DFT results

Compound & Symmetry & Case & Theory & Remark & Result & experiment \\
\hline
V$_{2}$Pt$_{3}$ & Cmcm & with the lattice vectors of V$_{2}$Ni$_{3}$ & PET-OMat-S (machine-learned potential) & - & Voigt–Reuss–Hill shear modulus 230.0 GPa; polycrystalline Young's modulus (Hill) 618.0 GPa; Hill-averaged Poisson ratio 0.343; longitudinal wave velocity of the polycrystalline aggregate 7.031 km/s; polycrystalline shear wave velocity 3.433 km/s; Debye characteristic temperature from elastic data 505.9 K & - \\
GaBP$_{2}$ & R3m & with the lattice vectors of GaBAs$_{2}$ & PBEsol & - & Voigt–Reuss–Hill shear modulus 62.10 GPa; polycrystalline Young's modulus (Hill) 137.3 GPa; c$_{11}$ 135.9 GPa; c$_{12}$ 20.61 GPa; c$_{13}$ 8.98 GPa & - \\
FePtNi & Amm2 & - & SevenNet-l3i5 (machine-learned potential) & doubtful: it relaxed to a cell whose proportions differ from the given one's by over 8% & Voigt–Reuss–Hill shear modulus 39.43 GPa; polycrystalline Young's modulus (Hill) 108.0 GPa; Hill-averaged Poisson ratio 0.370; longitudinal wave velocity of the polycrystalline aggregate 3.773 km/s; polycrystalline shear wave velocity 1.714 km/s; Debye characteristic temperature from elastic data 246.1 K & - \\
CsGeO6I & P312 & - & r2SCAN & - & Voigt–Reuss–Hill shear modulus 29.29 GPa; polycrystalline Young's modulus (Hill) 76.03 GPa; c$_{11}$ 175.6 GPa; c$_{12}$ 75.36 GPa; c$_{13}$ 18.83 GPa; c$_{33}$ 70.04 GPa & - \\
Na$_{2}$LiRhH$_{6}$ & P-3m1 & - & r2SCAN & - & Voigt–Reuss–Hill shear modulus 14.17 GPa; polycrystalline Young's modulus (Hill) 34.62 GPa; c$_{11}$ 53.59 GPa; c$_{12}$ 10.58 GPa; c$_{13}$ -2.42 GPa & - \\
B2 NiAl & - & - & EAM (force field) & - & Voigt–Reuss–Hill shear modulus 24.29 GPa; polycrystalline Young's modulus (Hill) 67.38 GPa; c$_{11}$ 104.1 GPa; c$_{12}$ 97.25 GPa; c$_{44}$ 65.40 GPa; Hill-averaged Poisson ratio 0.387 & shear modulus 71.5 GPa (polycrystal, 295 K), Young's modulus 190 GPa, C11 212 GPa, C12 143.2 GPa (B2), C44 112 GPa (B2, single crystal, 298 K), Poisson's ratio 0.313 (polycrystal, 295 K) \\
MgAs$_{2}$O$_{6}$ & P-31m & - & r2SCAN & - & Voigt–Reuss–Hill shear modulus 92.93 GPa; polycrystalline Young's modulus (Hill) 232.5 GPa; c$_{11}$ 390.6 GPa; c$_{12}$ 147.0 GPa; c$_{13}$ 58.50 GPa & - \\
Zn$_{2}$BeCd$_{3}$Se$_{6}$ & P3m1 & - & PET-MAD-S 1.6 (machine-learned potential) & - & Voigt–Reuss–Hill shear modulus 21.03 GPa; polycrystalline Young's modulus (Hill) 55.86 GPa; c$_{11}$ 81.39 GPa; c$_{12}$ 37.83 GPa; c$_{13}$ 35.09 GPa; c$_{33}$ 112.5 GPa & - \\
Ag1 In6 Ni4 Pd1 & P2/m, monoclinic & - & PET-OMat-S (machine-learned potential) & - & Voigt–Reuss–Hill shear modulus 38.15 GPa; polycrystalline Young's modulus (Hill) 100.6 GPa; Hill-averaged Poisson ratio 0.318; longitudinal wave velocity of the polycrystalline aggregate 4.169 km/s; polycrystalline shear wave velocity 2.152 km/s; Debye characteristic temperature from elastic data 268.3 K & - \\
BeCdGe$_{2}$P$_{4}$ & I-4 & - & PET-OMAD-S (machine-learned potential) & - & Voigt–Reuss–Hill shear modulus 43.02 GPa; polycrystalline Young's modulus (Hill) 109.3 GPa; c$_{11}$ 118.7 GPa; c$_{12}$ 60.12 GPa; c$_{13}$ 59.26 GPa; c$_{33}$ 120.5 GPa & - \\
HgZn$_{6}$Te$_{7}$ & R3m & - & Stillinger-Weber (force field) & - & Voigt–Reuss–Hill shear modulus 18.98 GPa; polycrystalline Young's modulus (Hill) 50.54 GPa; c$_{11}$ 78.46 GPa; c$_{12}$ 37.70 GPa; c$_{13}$ 34.82 GPa; c$_{33}$ 77.62 GPa & - \\
Nb2Ru5Ir & Pmmm & - & PET-OMat-S (machine-learned potential) & - & Voigt–Reuss–Hill shear modulus 127.0 GPa; polycrystalline Young's modulus (Hill) 327.5 GPa; Hill-averaged Poisson ratio 0.289; longitudinal wave velocity of the polycrystalline aggregate 5.897 km/s; polycrystalline shear wave velocity 3.211 km/s; Debye characteristic temperature from elastic data 433.5 K & - \\
HfPd$_{6}$Sn & P4/mmm & - & PET-OMat-S (machine-learned potential) & - & Voigt–Reuss–Hill shear modulus 70.66 GPa; polycrystalline Young's modulus (Hill) 184.4 GPa; c$_{11}$ 232.4 GPa; c$_{12}$ 121.8 GPa; c$_{13}$ 120.8 GPa; c$_{33}$ 225.9 GPa & - \\
Ir$_{7}$Zn & Fm-3m & - & SevenNet-0 (machine-learned potential) & - & Voigt–Reuss–Hill shear modulus 62.32 GPa; polycrystalline Young's modulus (Hill) 174.6 GPa; c$_{11}$ 344.9 GPa; c$_{12}$ 266.5 GPa; c$_{44}$ 85.04 GPa; Hill-averaged Poisson ratio 0.401 & - \\
ZnNiO2 & Pmmm & - & PBEsol & - & Voigt–Reuss–Hill shear modulus 75.17 GPa; polycrystalline Young's modulus (Hill) 200.8 GPa; largest normal-mode wavenumber at the simulation cell's Brillouin-zone center 530.4 cm⁻¹; largest atomic spin magnetic moment 1.331 μB; Hill-averaged Poisson ratio 0.336; longitudinal wave velocity of the polycrystalline aggregate 6.577 km/s & - \\
Sr$_{2}$CoGe & R3m & - & MACE-MPA-0 (machine-learned potential) & - & Voigt–Reuss–Hill shear modulus 11.80 GPa; polycrystalline Young's modulus (Hill) 31.25 GPa; c$_{11}$ 61.23 GPa; c$_{12}$ 27.03 GPa; c$_{13}$ 14.39 GPa; c$_{33}$ 41.62 GPa & - \\
NaTiTa$_{2}$O$_{6}$ & Fm-3m & - & MACE-MPA-0 (machine-learned potential) & - & Voigt–Reuss–Hill shear modulus 63.16 GPa; polycrystalline Young's modulus (Hill) 171.0 GPa; c$_{11}$ 396.0 GPa; c$_{12}$ 93.64 GPa; c$_{44}$ 31.96 GPa; Hill-averaged Poisson ratio 0.353 & - \\
MgVRh2 & Fm-3m & - & PET-OMat-S (machine-learned potential) & - & Voigt–Reuss–Hill shear modulus 49.44 GPa; polycrystalline Young's modulus (Hill) 135.5 GPa; c$_{11}$ 210.4 GPa; c$_{12}$ 156.8 GPa; c$_{44}$ 74.47 GPa; Hill-averaged Poisson ratio 0.371 & - \\
SnSi8C & R3m & - & PET-OMat-S (machine-learned potential) & - & Voigt–Reuss–Hill shear modulus 38.91 GPa; polycrystalline Young's modulus (Hill) 100.6 GPa; c$_{11}$ 126.8 GPa; c$_{12}$ 44.81 GPa; c$_{13}$ 53.64 GPa; c$_{33}$ 183.4 GPa & - \\
Sr$_{3}$SnH$_{2}$ & Cmcm & - & PET-OMat-S (machine-learned potential) & - & Voigt–Reuss–Hill shear modulus 18.84 GPa; polycrystalline Young's modulus (Hill) 46.49 GPa; Hill-averaged Poisson ratio 0.234; longitudinal wave velocity of the polycrystalline aggregate 3.731 km/s; polycrystalline shear wave velocity 2.198 km/s; Debye characteristic temperature from elastic data 241.1 K & - \\
C$_{3}$H$_{5}$AuClN & P2$_{1}$/m & - & MACE-MPA-0+D3(BJ) (machine-learned potential) & - & Voigt–Reuss–Hill shear modulus 3.25 GPa; polycrystalline Young's modulus (Hill) 8.75 GPa; Hill-averaged Poisson ratio 0.348 & - \\
LaPtGaSi & Cmcm & - & PET-OMat-S (machine-learned potential) & - & Voigt–Reuss–Hill shear modulus 44.14 GPa; polycrystalline Young's modulus (Hill) 114.6 GPa; Hill-averaged Poisson ratio 0.298; longitudinal wave velocity of the polycrystalline aggregate 4.224 km/s; polycrystalline shear wave velocity 2.266 km/s; Debye characteristic temperature from elastic data 273.7 K & - \\
Ba3FeNb2O9 & P-3m1 & - & PET-OMat-S (machine-learned potential) & - & Voigt–Reuss–Hill shear modulus 54.35 GPa; polycrystalline Young's modulus (Hill) 140.4 GPa; c$_{11}$ 201.4 GPa; c$_{12}$ 73.68 GPa; c$_{13}$ 60.79 GPa; c$_{33}$ 216.1 GPa & - \\
BaMoS3 & Pm-3m & - & PBEsol & doubtful & Voigt–Reuss–Hill shear modulus 37.75 GPa; polycrystalline Young's modulus (Hill) 100.3 GPa; c$_{11}$ 146.1 GPa; c$_{12}$ 73.58 GPa; Hill-averaged Poisson ratio 0.329; longitudinal wave velocity of the polycrystalline aggregate 5.378 km/s & - \\
GaAlP2 & C2/m & - & GFN1-xTB (tight binding) & - & Voigt–Reuss–Hill shear modulus 28.76 GPa; polycrystalline Young's modulus (Hill) 73.81 GPa; Hill-averaged Poisson ratio 0.283; calculated Vickers hardness (empirical relation) 4.343 GPa; longitudinal wave velocity of the polycrystalline aggregate 5.775 km/s; polycrystalline shear wave velocity 3.176 km/s & - \\
Ir$_{2}$CuAl & P4/mmm & - & PET-OMat-S (machine-learned potential) & - & Voigt–Reuss–Hill shear modulus 96.62 GPa; polycrystalline Young's modulus (Hill) 253.8 GPa; c$_{11}$ 385.1 GPa; c$_{12}$ 113.0 GPa; c$_{13}$ 183.9 GPa; c$_{33}$ 306.8 GPa & - \\
PtCd$_{8}$ & I4/mmm & - & PET-OMAD-S (machine-learned potential) & doubtful: the cell is unstable against strain in DFT & Voigt–Reuss–Hill shear modulus 13.16 GPa; polycrystalline Young's modulus (Hill) 37.48 GPa; c$_{11}$ 97.35 GPa; c$_{12}$ 83.26 GPa; c$_{13}$ 70.99 GPa; c$_{33}$ 98.86 GPa & - \\
NbIr2Al3 & P4/mmm & - & PET-OMat-S (machine-learned potential) & - & Voigt–Reuss–Hill shear modulus 99.88 GPa; polycrystalline Young's modulus (Hill) 254.6 GPa; c$_{11}$ 344.7 GPa; c$_{12}$ 99.41 GPa; c$_{13}$ 136.9 GPa; c$_{33}$ 260.8 GPa & - \\
CuMoO$_{4}$-III & P-1 & - & r2SCAN & not the ground state & Voigt–Reuss–Hill shear modulus 52.65 GPa; polycrystalline Young's modulus (Hill) 135.4 GPa; largest atomic spin magnetic moment 0.686 μB; Hill-averaged Poisson ratio 0.286; longitudinal wave velocity of the polycrystalline aggregate 5.622 km/s; polycrystalline shear wave velocity 3.077 km/s & - \\
CsClF6 & R-3m & - & AM05 & - & Voigt–Reuss–Hill shear modulus 5.96 GPa; polycrystalline Young's modulus (Hill) 15.81 GPa; c$_{11}$ 23.96 GPa; c$_{12}$ 11.20 GPa; c$_{13}$ 10.20 GPa & - \\
Co$_{2}$BC & P-6m2 & - & SevenNet-l3i5 (machine-learned potential) & - & Voigt–Reuss–Hill shear modulus 118.1 GPa; polycrystalline Young's modulus (Hill) 325.1 GPa; c$_{11}$ 523.6 GPa; c$_{12}$ 369.8 GPa; c$_{13}$ 372.4 GPa; c$_{33}$ 701.6 GPa & - \\
Li$_{2}$MgI$_{4}$ & P-1 & - & PET-MAD-S 1.6 (machine-learned potential) & - & Voigt–Reuss–Hill shear modulus 12.71 GPa; polycrystalline Young's modulus (Hill) 31.39 GPa; largest normal-mode wavenumber at the simulation cell's Brillouin-zone center 294.2 cm⁻¹; relative energy vs. Cmmm ordering 30.96 meV atom⁻¹; Hill-averaged Poisson ratio 0.235; longitudinal wave velocity of the polycrystalline aggregate 2.939 km/s & - \\